First-principles data

Q: What does HSE give for NaMg<sub>6</sub>AlGe<sub>3</sub>O<sub>13</sub>(OH)F [P-1]?
A: The calculated least direct gap is 3.06 eV.

Q: What does HSE give for AlTaN<sub>2</sub> [P6<sub>3</sub>mc]?
A: The calculated least direct gap is 1.53 eV and the calculated band gap with spin-orbit coupling is 1.11 eV.

Task: estimate the HSE result for PbCuO<sub>2</sub> [Imma].
Answer: calculated least direct gap 2.74 eV, density 8.78 g/cm³ and energy above competing phases 42 meV/atom

Q: What does HSE give for Ca<sub>3</sub>SnS<sub>4</sub> [I4<sub>1</sub>32]?
A: The calculated least direct gap is 2.99 eV and the calculated band gap with spin-orbit coupling is 2.65 eV.

Task: estimate the HSE result for ZnBeO<sub>2</sub> [Pna2<sub>1</sub>].
Answer: calculated least direct gap 4.77 eV

Task: estimate the HSE result for TlSr<sub>2</sub>InV<sub>2</sub>O<sub>10</sub> [P-1].
Answer: calculated least direct gap 4.13 eV

Task: estimate the HSEsol result for Cu<sub>2</sub>ZnSnTeSe<sub>3</sub> [Cm].
Answer: calculated least direct gap 0.57 eV, density 5.88 g/cm³ and energy above competing phases 18 meV/atom

Q: What does HSE give for Cd3TeS2 [Fdd2]?
A: The calculated least direct gap is 1.67 eV.

Task: estimate the HSE result for In5As3P2 [C2].
Answer: calculated least direct gap 0.73 eV and calculated band gap with spin-orbit coupling 0.65 eV
Measurements on In5As3P2 (alloy, F-43m) find a band gap of 0.79 eV (film, 77 K, photoluminescence).

Q: What does r2SCAN+rVV10 give for BaMgTe<sub>2</sub> [R-3m]?
A: The calculated least direct gap is 2.38 eV.

Task: estimate the HSE result for Na<sub>6</sub>Sn<sub>2</sub>(BO<sub>3</sub>)<sub>4</sub>(SO<sub>4</sub>) [Fd-3].
Answer: calculated least direct gap 5.58 eV and calculated band gap with spin-orbit coupling 5.55 eV

Task: estimate the HSE result for Hf<sub>4</sub>TeSe<sub>7</sub> [P3m1].
Answer: calculated least direct gap 0.98 eV and calculated band gap with spin-orbit coupling 0.60 eV

Task: estimate the HSE result for Bi<sub>6</sub>WO<sub>12</sub> [R-3].
Answer: calculated least direct gap 3.62 eV

Q: What does r²SCAN give for monticellite (calcium magnesium orthosilicate) [Pnma]?
A: The calculated least direct gap is 5.48 eV.

Task: estimate the HSE result for Ca<sub>3</sub>V<sub>2</sub>O<sub>8</sub> (calcium orthovanadate) [C2/m].
Answer: calculated least direct gap 5.25 eV
In the lab, Ca3V2O8 (R3c) shows a band gap of 3.55 eV (powder, UV-vis diffuse reflectance).

Q: What does HSE give for Sr<sub>3</sub>(BO<sub>3</sub>)<sub>2</sub> (strontium orthoborate) [R-3c]?
A: The calculated least direct gap is 6.31 eV.